DFT results

Compound & Space group & System & Method & Result & experiment \\
\hline
B2 HfPd & - & - & DFT-r2SCAN & enthalpy of formation -0.60 eV per atom & HfPd (Cmcm): formation enthalpy -134.8 kJ/mol (high-temperature mixing calorimetry at 1400 K) \\
NaAl2Si2 & P-3m1 & - & DFT-r2SCAN & net magnetic moment μ 0.00 Bohr magnetons per atom & - \\
Ba2LuNbO6 & Fm-3m & - & DFT-r2SCAN & ρ_calc 7.19 g/cc; decomposition energy (negative if stable) -85 meV atom⁻¹; cohesive energy 6.60 eV per atom & - \\
NaAcTi2O6 & R3 & - & rev-vdW-DF2 & ρ_calc 6.13 g/cc & - \\
NiPbSnSr & Cmcm & - & DFT-PBE & cell volume per atom 26.1 A^3/atom & - \\
CuI & C2/m & - & HSE06+D3 & net magnetic moment μ 0.00 Bohr magnetons per atom & - \\
TlSnVO4 & R3m & - & DFT-HSE06 & theoretical smallest direct band-gap energy Eg,dir 3.66 eV & - \\
AgBiCl2S & Cmcm & - & r2SCAN+D4 & net magnetic moment μ 0.00 Bohr magnetons per atom & - \\
AgRbS & Cmcm & - & r2SCAN+rVV10 & theoretical VBM–CBM gap 2.37 eV & - \\
AsBO3Zn3 & R3c & - & the Wannier-Mott model (on r2SCAN's masses and permittivity) & Wannier-Mott exciton radius 17.3 Å; Wannier-Mott exciton binding energy 0.063 eV & - \\
elpasolite AlCs2F6K & - & - & DFT-r2SCAN & enthalpy of formation -3.46 eV per atom & - \\
CaF3K & Cmcm & temperature: 300 & Boltzmann equation in PET-MAD, on a structure that the potential relaxed and DFT didn't & orientationally averaged κph at T = 300 K from the BTE with MLIP force constants 2.87 W/m-K; largest eigenvalue of the κl tensor at 300 K (MLIP + BTE) 3.81 W/m-K; LTC in the most thermally resistive direction at 300 K from the phonon Boltzmann equation with MLIP force constants 1.83 W/m-K; anisotropy factor κ_lat(max)/κ_lat(min) at T = 300 K from the BTE with MLIP force constants 2.08; direction-averaged LTC in the isotopically pure limit at 300 K (MLP-based phonon BTE) 2.88 W/m-K; average phonon linewidth-to-frequency ratio at 300 K from the Boltzmann transport equation with a machine-learned interatomic potential 4.0 % & - \\